revPBE predicts that LiTaO3 (C2/c) has a cell volume per atom of 12.9 A^3/atom. Experiment gives LiTaO3 (R3c) a volume of 10.56 Å³/atom (diffraction).